Computed values

Cr3Si (Pm-3n), biaxially strained by -2% in the (110) plane; PET-OMat-S (machine-learned potential); volume: 11.2 Å^3/atom [expt.: unstrained Cr3Si (Pm-3n): volume = 11.81 Å³/atom (diffraction)]
WN (Fm-3m); DFT-PBEsol; volume: 9.9 Å^3/atom [expt.: WN (P-6m2): volume = 10.23 Å³/atom (diffraction)]
AlB2-type YB2; DFT (LDA); volume: 11.5 Å^3/atom [expt.: volume = 12.12 Å³/atom (diffraction)]
rutile-type SiO2; DFT-PBEsol; volume: 8.0 Å^3/atom [expt.: volume = 7.77 Å³/atom (diffraction)]
Hf4Si3Ge (P2/m); PET-OMAD-S (machine-learned potential); volume: 17.5 Å^3/atom
IrNbGe (Pnma); DFT-PBE; volume: 15.9 Å^3/atom [expt.: volume = 15.52 Å³/atom (diffraction)]
Ti3HfO8 (Cmmm); PET-MAD-S 1.6+D3(BJ) (machine-learned potential); volume: 10.8 Å^3/atom
WMo2N3 (Cmc21), -0.75% biaxial strain in the (001) plane; PET-OMAD-S (machine-learned potential); volume: 9.7 Å^3/atom
Sr2HfSnO6 (Fm-3m); DFT-r2SCAN; volume: 13.6 Å^3/atom
ScSe (P-3m1), biaxially strained by -1% in the (0001) plane; PBE+D3(BJ); volume: 21.4 Å^3/atom [expt.: unstrained ScSe (Fm-3m): volume = 20.09 Å³/atom (diffraction)]
Ta2ZrC3 (Immm); DFT-PBE; volume: 11.7 Å^3/atom
ZrAlCN (P4/mmm), biaxially strained by -0.75% in the (001) plane; DFT-PBEsol; volume: 10.9 Å^3/atom
theta-Al2O3, uniaxial strain ε = -1% along [001]; rigid-ion Morse (force field); volume: 8.9 Å^3/atom [expt.: unstrained Al2O3 (C2/m): volume = 9.37 Å³/atom (diffraction)]
Ga2ScN3 (P3m1); DFT-PBE; volume: 12.7 Å^3/atom
SnMgO3 (R3m), biaxially strained by +2% in the (0001) plane; optB88-vdW; volume: 14.1 Å^3/atom
B1 AlN; SCAN; volume: 8.2 Å^3/atom [expt.: AlN (P63mc): volume = 10.43 Å³/atom (diffraction)]
Nb2CN (P4/mmm); PET-OMAD-S (machine-learned potential); volume: 10.7 Å^3/atom
GeBr4 (P-43m); r2SCAN+D3(BJ) (remark: doubtful); volume: 35.7 Å^3/atom [expt.: GeBr4 (P21/c): volume = 34.68 Å³/atom (93 K, diffraction)]
PbS2 (P4_2/nmc); LDA+SOC; volume: 24.4 Å^3/atom
CoNb (P-6m2); DFT-PBEsol; volume: 13.9 Å^3/atom
cubic GeTe (Fm-3m); SCAN; volume: 25.9 Å^3/atom [expt.: volume = 26.81 Å³/atom (diffraction)]
Bi2YO4Cl (P4/mmm), uniaxial strain ε = +2.25% along [001]; DFT-PBEsol; volume: 16.8 Å^3/atom [expt.: unstrained Bi2YO4Cl (P4/mmm): volume = 16.46 Å³/atom (diffraction)]
Bi2OSCl2 (P-4m2); DFT-PBEsol; volume: 21.4 Å^3/atom
Au4NCl (I-4m2), external pressure of 16 GPa; DFT-r2SCAN; volume: 16.5 Å^3/atom